Calculated properties

Bi2SnBa7O2 (I4/mmm) was studied in r²SCAN+rVV10, where its cell volume per atom equals 34.9 Å^3/atom.
NiLaI (P-3m1) was studied in r²SCAN+rVV10, where its cell volume per atom equals 29.4 Å^3/atom.
Au3ZrMg2 (P4/mmm) was studied in r²SCAN, where its cell volume per atom equals 18.3 Å^3/atom.
Within r²SCAN, Ga2SiO4F2 (Pnma) is found to have a cell volume per atom of 10.3 Å^3/atom.
Within r²SCAN, Zn4AuAg4 (I4/mmm) is found to have a cell volume per atom of 15.9 Å^3/atom.
CeCsF6 (P4_2/m) was studied in r²SCAN, where its cell volume per atom equals 21.0 Å^3/atom.
SnZn5La12 (Immm) was studied in r²SCAN, where its cell volume per atom equals 31.2 Å^3/atom.
Within r²SCAN+U, Ca2Mn2Si4O11(OH)4·2H2O (C2) is found to have a cell volume per atom of 10.2 Å^3/atom.
Within r²SCAN, Mg2AuGa2 (C2/m) is found to have a cell volume per atom of 18.6 Å^3/atom.
AlI4 (P-1) was studied in r²SCAN+rVV10, where its cell volume per atom equals 43.0 Å^3/atom.
Mg7Y (Fm-3m) was studied in r²SCAN, where its cell volume per atom equals 24.5 Å^3/atom.
Ti2GeSi (P21/m) was studied in r²SCAN, where its cell volume per atom equals 15.3 Å^3/atom.
In4Pt2Pd3 (C2/m) was studied in r²SCAN, where its cell volume per atom equals 17.3 Å^3/atom.
Cu2ZnSe3 (Cc) was studied in r²SCAN, where its cell volume per atom equals 21.0 Å^3/atom.
Within r²SCAN, Y3ScIn (Cmcm) is found to have a cell volume per atom of 28.5 Å^3/atom.
Within r²SCAN, AgSr2 (I4/mcm) is found to have a cell volume per atom of 38.2 Å^3/atom.
Ni9VSc2 (P4/mmm) was studied in r²SCAN, where its cell volume per atom equals 11.8 Å^3/atom.
Fe10ZrB3 (Fm-3m) was studied in r²SCAN, where its cell volume per atom equals 11.2 Å^3/atom.
KVO2(IO3)2 (P21/c) was studied in r²SCAN, where its cell volume per atom equals 15.7 Å^3/atom.
Within r²SCAN, Am2YO6 (Immm) is found to have a cell volume per atom of 12.7 Å^3/atom.
Within r²SCAN, Mn3Si (Pmm2) is found to have a cell volume per atom of 13.0 Å^3/atom. When Mn3Si (Fm-3m) is measured, the volume is 11.67 Å³/atom (diffraction).
Ca11Mn2N10 (Cm) was studied in r²SCAN, where its cell volume per atom equals 17.6 Å^3/atom.
PdAg7F12 (R-3) was studied in r²SCAN, where its cell volume per atom equals 14.9 Å^3/atom.
Au2TbSi2 (I4/mmm) was studied in r²SCAN, where its cell volume per atom equals 18.4 Å^3/atom.